Calculated properties

| formula | space group | system | method | mean atomic volume [A^3/atom] | experiment |
|---|---|---|---|---|---|
| Y3TlZnP4 | P-43m | under 1 GPa | PBE | 29.6 | - |
| sphalerite-type CdTe | - | - | PBEsol | 34.2 | volume 34.01 Å³/atom (diffraction) |
| PbHg6S7 | R3m | - | PET-OMat-S (machine-learned potential) | 28.2 | - |
| tetragonal SnF2 | - | +4.5% uniaxial strain parallel to [001] | PBEsol | 17.8 | unstrained SnF2 (P212121): volume 18.11 Å³/atom (diffraction) |
| CdI2-type SnSe2 | - | - | LDA | 24.4 | volume 25.74 Å³/atom (diffraction) |
| Hg2SSe | P3m1 | - | PET-OMat-S (machine-learned potential) | 28.9 | - |
| GaBP2 | P3m1 | -1% uniaxial strain parallel to [0001] | revPBE | 16.4 | - |
| WMo3S4Se4 | P3m1 | - | PET-OMat-S+D3(BJ) (machine-learned potential) | 18.6 | - |
| CaCo2O4 | Pmmn | - | PBE | 11.0 | - |
| 3C-SiC | F-43m | under 2.5 GPa | GFN1-xTB (tight binding) | 11.1 | SiC (F-43m) at ambient pressure: volume 10.35 Å³/atom (diffraction) |
| TiTaWSi6 | P2 | - | LDA | 13.5 | - |
| rock-salt GeS | Fm-3m | - | r2SCAN | 19.5 | GeS (Pnma): volume 20.48 Å³/atom (diffraction) |